Computed values

Cu2ZnSiS2Te2 in C2, -1.5% biaxial strain in the (001) plane by PBEsol -> energy relative to the unstrained cell 3.349 meV/atom, mean in-plane stress, positive in tension -1.693 GPa
TeO3 in Pnma by MACE-MPA-0 (machine-learned potential) -> volume 12.3 Å³ per atom; vs measured: TeO3 (R-3c): volume 11.27 Å³/atom (diffraction)
CaZnC2N4 in R-3m, rhombohedral, 1/1 superlattice by OFR2 -> electron effective mass 0.70 electron masses
Bi2Ir in Fm-3m, cubic by HSE06 (remark: doubtful: it includes the strain energy of another functional's geometry) -> formation energy -0.04 eV per atom
ordered Sc0.5Ga0.5N in Amm2, orthorhombic by PBEsol -> volume 10.4 Å³ per atom
YPdCdGe2 in I-4m2, tetragonal by r2SCAN (remark: without LO-TO splitting) -> highest zone-center phonon 281 cm⁻¹
ordered In0.5Ga1.5CuO3 in C2/m, monoclinic by PBEsol -> transverse speed of sound in a polycrystal 2.973 km/s, elastic Debye temperature 437.7 K
ordered MgS0.5Te0.5 in P3m1, trigonal, pressure: 4 GPa by r2SCAN -> change in volume -7.280 %